First-principles data

Calculations on CeCuOS [#129] with DFT-PBEsol yield a volume per atom of 15.3 Å³ per atom. In the lab, it shows a volume of 16.06 Å³/atom (diffraction).
Calculations on SnPbBi2O4Cl2 [#38] with DFT (LDA) yield a volume per atom of 18.0 Å³ per atom.
Calculations on Ti4WRu3 [#123] with PET-MAD-S 1.6 (machine-learned potential) yield a volume per atom of 14.9 Å³ per atom.
With DFT (LDA), we obtain for Li4AgAuSb2 [#115] (1 + 1 superlattice) a volume per atom of 17.0 Å³ per atom.
With MACE-MPA-0 (machine-learned potential), we obtain for Ca2Pd4SnGeSi2 [P4mm] (1 + 1 superlattice) a volume per atom of 19.3 Å³ per atom.
With PET-OMat-S (machine-learned potential), we obtain for LaCuZn2Si [#44] a volume per atom of 18.5 Å³ per atom.
Calculations on RbCsKCu3P2 [#160] (1 + 1 superlattice) with DFT-PBEsol yield a volume per atom of 25.1 Å³ per atom.
Calculations on WRu3Al2 [Cmmm] with PET-MAD-S 1.6 (machine-learned potential) yield a volume per atom of 13.9 Å³ per atom.
With PET-OMat-S (machine-learned potential), we obtain for CuIn2AsS2 [#119] a volume per atom of 24.2 Å³ per atom.
Calculations on Hf2AgN [#194] with PET-OMAD-S (machine-learned potential) yield a volume per atom of 15.6 Å³ per atom.
With DFT-PBEsol, we obtain for Mg3ZnSe2S2 [Pm] (2 + 2 superlattice) a volume per atom of 23.4 Å³ per atom.
With MACE-MPA-0 (machine-learned potential), we obtain for TiCo2Rh [P4/mmm] a volume per atom of 12.7 Å³ per atom.